First-principles data

2H-CuYO<sub>2</sub> (space group P6<sub>3</sub>/mmc, no. 194), P = 9 GPa by PBE -> lattice parameter a 3.450 Å, cell length c 11.33 Å, ρ<sub>calc</sub> 5.247 g cm⁻³, average nearest-neighbour interatomic distance 1.913 Å, minimum first-shell distance around O 1.803 Å, longest O–neighbour distance in the first coordination sphere 1.803 Å [measured: CuYO2 (P63/mmc) at ambient pressure: a = 3.522, c = 11.42 Å (powder)]
Ca<sub>2</sub>SrF<sub>6</sub> (space group P-3m1, no. 164) by PBEsol -> lattice parameter a 3.921 Å, cell length c 9.566 Å, ρ<sub>calc</sub> 3.674 g cm⁻³, average nearest-neighbour interatomic distance 2.349 Å
In<sub>2</sub>SeS, freestanding sheet by PBE -> lattice parameter a 3.988 Å, average nearest-neighbour interatomic distance 2.611 Å, thickness excluding van der Waals radii 5.274 Å
BaCaTi2O6 (space group I-42m) by PBEsol -> lattice parameter a 5.490 Å, cell length c 7.870 Å, ρ<sub>calc</sub> 5.168 g cm⁻³, average nearest-neighbour interatomic distance 2.088 Å, minimum first-shell distance around O 1.964 Å, longest O–neighbour distance in the first coordination sphere 1.968 Å
CoMnB<sub>3</sub> (space group Cmcm, no. 63) by PBE -> lattice parameter a 2.943 Å, unit cell dimension b 17.48 Å, cell length c 2.973 Å
Ni<sub>12</sub>FeMn<sub>3</sub> (space group P4/mmm, no. 123) by LDA -> lattice parameter a 3.454 Å, cell length c 13.84 Å, ρ<sub>calc</sub> 9.301 g cm⁻³, average nearest-neighbour interatomic distance 2.438 Å, minimum first-shell distance around Mn 2.442 Å, longest Mn–neighbour distance in the first coordination sphere 2.463 Å
antiperovskite GaMn<sub>3</sub>C by PBE -> lattice parameter a 3.806 Å, ρ<sub>calc</sub> 7.425 g cm⁻³, average nearest-neighbour interatomic distance 2.061 Å [measured: a = 3.894 Å (295 K)]
Pt<sub>3</sub>Ti<sub>3</sub>GeSi<sub>2</sub> (space group P-62m, no. 189), under biaxial strain of -1% in the (0001) plane by r2SCAN -> lattice parameter a 6.368 Å, cell length c 3.854 Å, ρ<sub>calc</sub> 10.52 g cm⁻³, average nearest-neighbour interatomic distance 2.488 Å, minimum first-shell distance around Ge 2.570 Å, longest Ge–neighbour distance in the first coordination sphere 2.670 Å
MnLaSi<sub>2</sub> (space group Cmcm, no. 63), under biaxial strain of +2% in the (010) plane by PBEsol -> lattice parameter a 4.189 Å, unit cell dimension b 17.25 Å, cell length c 4.072 Å, ρ<sub>calc</sub> 5.645 g cm⁻³, average nearest-neighbour interatomic distance 2.563 Å, minimum first-shell distance around Mn 2.358 Å [measured: MnLaSi2 (Cmcm): a = 4.191, b = 17.68, c = 4.073 Å (293 K, diffraction, on the paper's own axes)]
polar orthorhombic hafnia (space group Pca2<sub>1</sub>, no. 29), under biaxial strain of -3.6% in the (001) plane by PBE -> lattice parameter a 5.097 Å, unit cell dimension b 4.887 Å, cell length c 5.221 Å, ρ<sub>calc</sub> 10.75 g cm⁻³, average nearest-neighbour interatomic distance 2.046 Å, minimum first-shell distance around Hf 2.014 Å [measured: unstrained HfO2 (tetragonal, P42/nmc): density = 10 g/cm³ (high-temperature form)]
In<sub>4</sub>La<sub>3</sub>Cl (space group I4/mcm, no. 140) by PBEsol -> lattice parameter a 8.623 Å, cell length c 11.64 Å, ρ<sub>calc</sub> 6.993 g cm⁻³, average nearest-neighbour interatomic distance 2.977 Å, minimum first-shell distance around Cl 2.910 Å, longest Cl–neighbour distance in the first coordination sphere 3.240 Å
O3-RhNaO<sub>2</sub>, under biaxial strain of +0.75% in the (0001) plane by PBEsol -> lattice parameter a 3.145 Å, cell length c 15.13 Å, ρ<sub>calc</sub> 6.069 g cm⁻³, average nearest-neighbour interatomic distance 2.144 Å, minimum first-shell distance around Na 2.380 Å, longest Na–neighbour distance in the first coordination sphere 2.380 Å [measured: unstrained RhNaO2 (R-3m): a = 3.097, c = 15.527 Å (diffraction)]
Co<sub>2</sub>Fe<sub>2</sub>BC (space group Pm, no. 6), -1.5% [100] uniaxial strain by PBEsol -> lattice parameter a 4.290 Å, unit cell dimension b 2.854 Å, cell length c 4.507 Å, ρ<sub>calc</sub> 7.594 g cm⁻³, average nearest-neighbour interatomic distance 1.887 Å, minimum first-shell distance around C 1.864 Å
Ni<sub>2</sub>Hf<sub>3</sub>Si<sub>3</sub> (space group Cmcm, no. 63) by PBE -> lattice parameter a 3.848 Å, unit cell dimension b 9.868 Å, cell length c 12.93 Å, ρ<sub>calc</sub> 9.971 g cm⁻³, average nearest-neighbour interatomic distance 2.460 Å, minimum first-shell distance around Si 2.283 Å [measured: a = 3.831, b = 9.862, c = 13.003 Å (diffraction, on the paper's own axes), density = 9.97 g/cm³ (orthorhombic, X-ray density, X-ray diffraction)]
MgZnO2 (space group P3m1) by PBEsol -> lattice parameter a 3.230 Å, cell length c 15.78 Å, ρ<sub>calc</sub> 4.252 g cm⁻³, average nearest-neighbour interatomic distance 1.973 Å, minimum first-shell distance around Zn 1.972 Å, longest Zn–neighbour distance in the first coordination sphere 1.982 Å
orthorhombic tridymite (silica) (space group C222<sub>1</sub>, no. 20) by PBEsol -> lattice parameter a 5.004 Å, unit cell dimension b 8.869 Å, cell length c 8.328 Å, ρ<sub>calc</sub> 2.160 g cm⁻³, average nearest-neighbour interatomic distance 1.615 Å, minimum first-shell distance around Si 1.610 Å [measured: a = 5.034, b = 8.755, c = 8.212 Å (diffraction, on the paper's own axes), density = 2.26 g/cm³ (α-tridymite, natural mineral)]